Simulation summary

formula	space group	observed	theory	V/N [A^3/atom]
Ti₈O₂N₃	C2/m	-	DFT-r2SCAN	11.4
Sc₂Si	Pnma	-	optB86b-vdW	19.2
Sc₃Zn₃N	Fd-3m	-	DFT-r2SCAN	15.4
Fe₇Ti₃O₁₅	P-1	-	r2SCAN+U	10.4
Mg₂AlSbN₄	Pmn2₁	-	DFT-r2SCAN	12.5
SrCu₂S₂	I4₁/amd	-	DFT-r2SCAN	22.1
Nd3FeO6	Cmc21	-	r2SCAN+U	15.0
M-gadolinium tantalate	-	GdTaO4 (P2/c): volume 12.61 Å³/atom (diffraction)	DFT-r2SCAN	12.6
BiAl(BO₃)₂	C2	-	PBE0	14.4
NiSeO4·H2O	C2/c	-	r2SCAN+U	10.4
La2SnSi2	P4/mbm	-	r2SCAN+rVV10	25.4
tetragonal WSi2	I4/mmm	volume 13.48 Å³/atom (diffraction)	revTPSS	13.3
CuMnGaSe₃	Cm	-	DFT-r2SCAN	22.9
Y2Ge5	Pmmn	-	DFT-PBEsol	20.3
Zr₄NiCu	I422	-	DFT-r2SCAN	18.6
Hf₂Ni	I4/mcm	volume 17.95 Å³/atom (diffraction)	DFT-r2SCAN	17.7
Nb₆SiC₃	P2₁/m	-	DFT-r2SCAN	13.8
Pd₂Cu₅Ga	Pbam	-	DFT-r2SCAN	12.7
Fe₃Co₄Ge	P4/mmm	-	OFR2	11.3
BaMg₂O₃	C2/m	-	DFT-r2SCAN	15.7
ThOSe	P4/nmm	volume 18.88 Å³/atom (100 K, diffraction)	DFT-r2SCAN	19.2
Ta₂BC	Cmcm	-	DFT-PBEsol	11.2
Rb₂BaO₂	P2₁/c	-	r2SCAN+rVV10	25.1
Zn₂Ge₂SbAs₃	C2	-	DFT-HSE06	24.1